Simulation summary

beryllium and germanium co-doped zinc blende GaN, 16.7 at.% Be and 16.7 at.% Ge on the cation sublattice (σ = 0, single SQS configuration, Ga$_{32}$Be$_{8}$Ge$_{8}$N$_{48}$) was studied in DFT-LDA (remark: not checked against measurements), where its a lattice parameter equals 4.365 Å. Within DFT (PBEsol), rocksalt-structured GaN with 4.17% of its cation sites taken by Mg and 4.17% by Ge (σ = 0, single SQS configuration, Ga$_{44}$Mg$_{2}$Ge$_{2}$N$_{48}$) (remark: not checked against measurements) is found to have an a lattice parameter of 4.223 Å. Within DFT (r2SCAN), layered hexagonal (held flat) Al0.75Sc0.25N with Zn on 4.17% of the cation sites and Hf on 4.17% of the cation sites (stress-free, one quasi-random Al32Sc12Hf2Zn2N48 cell) (remark: not checked against measurements) is found to have an a lattice parameter of 3.423 Å and a lattice constant c of 4.302 Å. zirconium trialuminide [I4/mmm, #139] (D0_23 structure) was studied in RPBE, where its unit-cell parameter a equals 4.041 Å and its lattice parameter c equals 17.424 Å. Within DFT-LDA, (Y, F) co-substituted perovskite BaZrO$_{3}$ (1 Y on Zr sites and 1 F on O sites per 8 formula units) (lowest-energy config. found, stress = 0, SG Cm, pseudocubic a ≤ b ≤ c) (remark: not checked against measurements) is found to have a unit cell parameter a of 4.158 Å, a b-axis lattice constant of 4.167 Å, a lattice parameter c of 4.167 Å, a V/Z of 72.22 Å3, a ⟨B–X–B⟩ angle (B = octahedral cation, X = bridging anion) of 167.3 deg and a maximum absolute deviation of the lattice angles α, β, γ from 90° of 0.2 deg. rock-salt MgO with 2 Nb for Mg and 6 Li for Mg in 16 formula units (lowest arrangement found, stress-free, space group Fmmm, pseudocubic axes a ≤ b ≤ c) was studied in DFT (PBEsol) (remark: not checked against measurements), where its unit cell parameter a equals 4.148 Å, its b-axis lattice constant equals 4.243 Å, its lattice parameter c equals 4.243 Å, its V/Z equals 18.67 Å3 and its maximum absolute deviation of the lattice angles α, β, γ from 90° equals 0.3 deg. Within DFT (PBEsol), silicon-doped, cation-deficient Zn$_{0.67}$Mg$_{0.33}$O, hexagonal BN-like polymorph with planarity enforced, 4.17% dopant and 4.17% compensating vacancies on cation sites (σ = 0, single SQS configuration, Zn$_{28}$Mg$_{16}$Si$_{2}$O$_{48}$) (remark: not checked against measurements) is found to have an a lattice parameter of 3.429 Å and a lattice constant c of 4.334 Å. holmium-doped ZrO$_{2}$ in the polar Pca2_1 phase, Ho on 12.5% of cation sites with compensating V_O on 3.12% of O sites (σ = 0, single SQS configuration, Zr$_{28}$Ho$_{4}$O$_{62}$) was studied in DFT (PBEsol) (remark: not checked against measurements; a more distorted form of the stress-free polar phase is lower), where its a lattice parameter equals 5.270 Å, its b lattice parameter equals 5.090 Å and its lattice constant c equals 5.139 Å. Within DFT (PBEsol), rocksalt-structured AlN with 2.08% of its cation sites taken by Li and 4.17% by Ti (σ = 0, single SQS configuration, Al$_{45}$Ti$_{2}$LiN$_{48}$) (remark: not checked against measurements) is found to have an a lattice parameter of 4.058 Å. Within RPBE, cobalt [Fm$\bar{3}$m, #225] is found to have a unit-cell parameter a of 3.555 Å. Experiment gives it a = 3.54 Å. rocksalt-structured ZnO with 16.7% of its cation sites taken by Li and 16.7% by In (σ = 0, single SQS configuration, Zn$_{32}$Li$_{8}$In$_{8}$O$_{48}$) was studied in DFT-LDA (remark: not checked against measurements), where its a lattice parameter equals 4.263 Å. layered hexagonal (held flat) Al$_{0.75}$Sc$_{0.25}$N with P on 2.08% of the anion sites (σ = 0, single SQS configuration, Al$_{36}$Sc$_{12}$PN$_{47}$) was studied in DFT (PBEsol) (remark: not checked against measurements), where its a lattice parameter equals 3.410 Å and its lattice constant c equals 4.292 Å. Within DFT-LDA, the polar Pca2₁ phase of Hf$_{0.75}$Zr$_{0.25}$O$_{2}$ with 6.25 cat.% Ti (σ = 0, single SQS configuration, Hf$_{23}$Zr$_{7}$Ti$_{2}$O$_{64}$) (remark: not checked against measurements) is found to have an a lattice parameter of 5.177 Å, a b lattice parameter of 4.966 Å and a lattice constant c of 4.990 Å. beryllium and titanium co-doped zinc blende GaN, 12.5 at.% Be and 12.5 at.% Ti on the cation sublattice (σ = 0, single SQS configuration, Ga$_{36}$Be$_{6}$Ti$_{6}$N$_{48}$) was studied in r2SCAN+rVV10 (remark: not checked against measurements), where its a lattice parameter equals 4.442 Å. Within DFT (PBEsol), rutile TiO$_{2}$ with 1 Ti replaced by Gd and 1 O by F in a supercell of 16 formula units (stress-free Cm structure, most stable atomic arrangement found, ideal rutile cell setting (a ≤ b)) (remark: not checked against measurements; the rutile cell can't hold a distortion that may lower it) is found to have a unit cell parameter a of 4.619 Å, a b-axis lattice constant of 4.623 Å, a lattice parameter c of 2.993 Å, a V/Z of 31.95 Å3 and a maximum absolute deviation of the lattice angles α, β, γ from 90° of 1.3 deg. GaN with dual cation substitution by Zn (8.33%) and Ti (8.33%) in the layered-hexagonal (h-BN-type) phase, layers held planar (in-plane cell vectors of the wurtzite phase's (0001) plane scaled by -2% biaxial strain, one special quasi-random Ga$_{40}$Zn$_{4}$Ti$_{4}$N$_{48}$ cell) was studied in DFT (r2SCAN) (remark: not checked against measurements), where its a lattice parameter equals 3.139 Å and its lattice constant c equals 5.222 Å. Within DFT (PBEsol), magnesium- and titanium-codoped wurtzite GaN, with 16.7% and 16.7% of cation sites occupied, respectively ((0001) film, in-plane biaxial strain +2%, a single quasi-random Ga$_{32}$Mg$_{8}$Ti$_{8}$N$_{48}$ configuration) (remark: not checked against measurements) is found to have an a lattice parameter of 3.297 Å and a lattice constant c of 5.101 Å. Within r2SCAN+rVV10, polar o-ZrO$_{2}$ co-doped on the cation sublattice with Zn (6.25%) and Mo (6.25%) (σ = 0, single SQS configuration, Zr$_{28}$Zn$_{2}$Mo$_{2}$O$_{64}$) (remark: not checked against measurements) is found to have an a lattice parameter of 5.266 Å, a b lattice parameter of 5.037 Å and a lattice constant c of 5.070 Å. Within r2SCAN+rVV10, Sr-site-substituted SrTiO$_{3}$ in the perovskite structure (4 Ba per 8 f.u.) (one quasi-random cell, (111) film at -2% biaxial strain, space group Cc, pseudocubic axes a ≤ b ≤ c) (remark: not checked against measurements; for one orientation of the dopants) is found to have a unit cell parameter a of 3.911 Å, a b-axis lattice constant of 3.911 Å, a lattice parameter c of 3.913 Å, a V/Z of 59.82 Å3, a ⟨B–X–B⟩ angle (B = octahedral cation, X = bridging anion) of 175.7 deg and a maximum absolute deviation of the lattice angles α, β, γ from 90° of 1.2 deg. Within DFT-LDA, GaN with dual cation substitution by Li (4.17%) and Nb (4.17%) in the layered-hexagonal (h-BN-type) phase, layers held planar (σ = 0, single SQS configuration, Ga$_{44}$Li$_{2}$Nb$_{2}$N$_{48}$) (remark: not checked against measurements) is found to have an a lattice parameter of 3.288 Å and a lattice constant c of 4.669 Å. Within DFT-LDA, rock salt ZnO with Ce on 4.17% of the cation sites and compensating vacancies on 4.17% of the cation sites (stress-free, one quasi-random Zn44Ce2O48 cell) (remark: not checked against measurements) is found to have an a lattice parameter of 4.240 Å. layered hexagonal (held flat) Al0.75Sc0.25N with Si on 6.25% of the cation sites and compensating vacancies on 2.08% of the cation sites (clamped to the wurtzite phase's (0001) plane at +1% biaxial strain, one quasi-random Al32Sc12Si3N48 cell) was studied in DFT (r2SCAN) (remark: not checked against measurements), where its a lattice parameter equals 3.248 Å and its lattice constant c equals 4.458 Å. Within DFT (PBEsol), a coherent, periodic (110) multilayer of perovskite-phase SrTiO$_{3}$ and SrZrO$_{3}$ (alternating slabs 3 and 1 cation planes thick, cell and ions relaxed without stress, sp. gr. P21, pseudocubic axes ordered a ≤ b) (remark: not checked against measurements) is found to have a unit cell parameter a of 3.916 Å, a b-axis lattice constant of 3.962 Å, a lattice parameter c of 3.974 Å, a V/Z of 61.66 Å3, a ⟨B–X–B⟩ angle (B = octahedral cation, X = bridging anion) of 165.8 deg and a maximum absolute deviation of the lattice angles α, β, γ from 90° of 0.1 deg. Within r2SCAN+rVV10, rocksalt-structured AlN with 25% of its cation sites taken by Zn and 8.33% by Mo (σ = 0, single SQS configuration, Al$_{32}$Zn$_{12}$Mo$_{4}$N$_{48}$) (remark: not checked against measurements) is found to have an a lattice parameter of 4.146 Å.